Calculated properties

Compound  Space group  Functional  Result  lab value
c-zirconium(IV) nitride  I4̄3d  PBE+D3  lattice constant a 6.720 Å  a = 6.74 Å (cubic (c-Zr3N4))
lanthanum zirconate pyrochlore  -  vdW-DF3-opt2  lattice constant a 10.792 Å  a = 10.795 Å (powder XRD at ambient conditions)
Li2Pt3B  P4332  LDA  lattice constant a 6.702 Å  a = 6.755 Å (filled β-Mn type)
olivine-type Mg₂GeSe₄  -  vdW-DF-cx  lattice constant a 13.468 Å; lattice constant b 7.839 Å; lattice constant c 6.342 Å  -
beryllium hexaaluminate  P2₁/c  B3LYP  lattice constant a 8.964 Å; lattice constant b 13.891 Å; lattice constant c 9.598 Å; cell angle β 90.02 degrees  -
VOCl  Pmmn  r2SCAN+rVV10  lattice constant a 3.292 Å; lattice constant b 3.746 Å; lattice constant c 7.903 Å  a = 3.3, b = 3.78, c = 7.91 Å (diffraction, on the paper's own axes)
normal spinel magnesium aluminate  -  PBEsol  lattice constant a 8.106 Å  a = 8.08 Å (fcc, 298 K)
NaV₂O₅  Pmmn  revPBE+D3  lattice constant a 3.611 Å; lattice constant b 11.270 Å; lattice constant c 4.735 Å  a = 3.611 Å (X-ray diffraction, on the paper's own axes)